## BiCo5Zr12 (space group Immm)
r²SCAN results
avg. Bader charge (Zr): 0.93 e
avg. Bader charge (Co): -1.92 e
avg. Bader charge (Bi): -1.64 e

## Bi4GeTe7 (space group P-3m1)
GW (G0W0@r2SCAN) results
theoretical minimum vertical gap between the valence and conduction bands: 0.99 eV
Z factor at the valence band edge: 0.76
Z factor at the conduction band edge: 0.77
experiment: band gap 0.17 eV (layered, alternating Bi2Te3 quintuple and GeBi2Te4 septuple layers, PbBi4Te7 type, single crystal, 23 K, ARPES)